Formula; Space group; Case; Functional; Remark; Result; experiment
(010) monoclinic SnGe2Te3 surface; Cm; 6.5 Å film; GGA-PBE; -; E_vac − E_CBM 4.3 eV; -
(11-20) rhombohedral Ca2NF surface; R-3m; 3.5 Å film; GGA-PBE; -; IP 2.6 eV; -
CuIn2S4; Fd-3m; -; GGA-PBEsol; doubtful; D(E) averaged from about 0.4 eV below to about 0.4 eV above EF 0.529 states/eV per atom; -
chalcopyrite LiInTe2; I-42d; Ga substituting for In, 1 in 8; MACE-MPA-0 (machine-learned potential); -; substitution energy 0.0 eV; -
(100) tetragonal strontium gallium tantalum oxide Sr2GaTaO6 surface; I4/m; 8.3 Å film; GGA-PBEsol; -; IP 5.9 eV; -
(001) B1 KF surface; -; 10.6 Å film; PBE+D3; -; IP 6.0 eV; KF (Fm-3m): ionisation energy 10.44 eV (photoelectric threshold)
monoclinic Pt2SSe3; Cm; 2D form, 2 layers; r2SCAN+D3(BJ); -; "mean distance to the closest neighbouring atom 2.453 Å; out-of-plane distance between the outermost atoms 8.086 Å; average interlayer spacing 5.372 Å"; -
tetragonal Na2BrCl; P4/mmm; -; PBE0@PBE; -; calculated band gap 6.6 eV; -
(110) cubic intermetallic RbAu surface; Pm-3m; 11.9 Å film; RPBE; doubtful: it includes the strain energy of another functional's geometry; specific surface energy 0.1 J/m2; -
ZrO2; Pca21; (010) surface, 10.1 Å film; LDA; -; IP 7.2 eV; -
(100) tetragonal Al2AsSb surface; P-4m2; 10.6 Å film; revTPSS; -; IP 4.9 eV; -
tetragonal gallium bismuth selenide Ga2BiSe4; P4/nnc; -; HSE06@PBE; -; "calculated widest band gap in the vicinity of the Fermi level 2.712 eV; calculated ε(lowest unoccupied) − ε(highest occupied) 2.712 eV"; -
zinc blende SiGe; F-43m; aluminum substituting for silicon, 1 in 16; GGA-PBEsol; -; "unit-cell edge length a 5.551 Å; mean distance between the dopant and its 4 nearest neighbours 2.447 Å; change in cell volume per atom 0.614 %"; -
(111) cubic intermetallic MoIr3 surface; Pm-3m; 6.7 Å film; GGA-PBEsol; -; calculated band gap 0.0 eV; -
ZrSiC2; R3m; (11-20) surface, 8.3 Å film; GGA-PBE; -; specific surface energy 1.3 J/m2; -
silver subfluoride (Ag2F); P-3m1; (11-20) slab, 4.4 Å film; GGA-PBEsol; -; D(E) averaged from about 0.2 eV below to about 0.2 eV above EF 0.251 states/eV per atom; -
PbMg5Te2Se4; Cm; -; PET-OMat-S+D3(BJ) (machine-learned potential); -; incompressibility 35 GPa; -
ZrWN2; P-6m2; (11-20) surface, 3.6 Å film; GGA-PBE; -; E_vac − EF 3.1 eV; -
rhombohedral BiSbSe2Te; R3m; 2D form, 1 layer; PBE+D3(BJ); -; E_vac − E_CBM 4.7 eV; -
orthorhombic platinum nickel germanide PtNiGe; Pmmn; -; GGA-PBEsol; -; min. optical phonon freq. at Γ (imag. as negative) 58.47 cm⁻¹; -
monoclinic Ga4Al2As3NP2; C2; -; PBE+D3(BJ); doubtful: it includes the strain energy of another functional's geometry; Ga2AlAs2P–Ga2AlN2P mixing energy (I-4m2 endmembers as reference) 48.61 meV atom⁻¹; -
Cs3Rb3Cl3IBr2; Cmm2; neutral Cs vacancy (next to 2 Br, 4 Cl, 4 Cs, 2 I and 2 Rb), 36-atom cell, from the pure elements; RPBE; doubtful: it includes the strain energy of another functional's geometry; E_form 3.7 eV; -
(100) orthorhombic intermetallic NbTi surface; Cmmm; 4.8 Å film; rev-vdW-DF2; doubtful: it includes the strain energy of another functional's geometry; specific surface energy 2.1 J/m2; -
Sn2GeS2Se4; -; 2D form; HSE; doubtful; E_vac − E_CBM 5.2 eV; -
(100) monoclinic hafnium titanium molybdenum silicide HfTiMo2Si4 surface; C2/m; 18.8 Å film; r²SCAN; doubtful; D(E) averaged from about 0.2 eV below to about 0.2 eV above EF 0.314 states/eV per atom; -
tetragonal tin copper oxide SnCuO2; P4mm; 2D form, 1 layer; optB86b-vdW+U; -; calculated band gap 0.0 eV; -
orthorhombic sodium lithium gallium arsenide Na2LiGaAs2; Cmce; -; GGA-PBE; -; "unit-cell edge length a 12.19 Å; unit-cell parameter b 14.19 Å; lattice constant c 5.915 Å; theoretical density 3.538 g cm⁻³; mean distance to the closest neighbouring atom 2.745 Å; shortest interatomic distance 2.558 Å"; a = 12.051, b = 14.034, c = 5.908 Å (diffraction, on the paper's own axes)
rhombohedral K2ZnS2O6; R-3m; -; SevenNet-0 (machine-learned potential); -; ΔHf -1.6 eV per atom; -
tetragonal LiSbO2; P4mm; 2D form, 2 layers; r2SCAN+rVV10; doubtful; E_vac − E_CBM 2.9 eV; -
(10-11) rhombohedral In surface; R-3m; 11.5 Å film; GGA-PBE; -; "mean distance to the closest neighbouring atom 3.263 Å; separation of the film's two opposite outermost atomic planes 8.350 Å; shortest interatomic distance 3.263 Å"; -
trigonal hafnium titanium selenide HfTiSe4; P-3m1; neutral titanium-on-hafnium antisite, 24-atom cell, from the pure elements; r²SCAN; doubtful: it includes the strain energy of another functional's geometry; E_form 0.6 eV; -
orthorhombic Ti2SiGeO8; Immm; -; GGA-PBEsol; -; incompressibility 240 GPa; -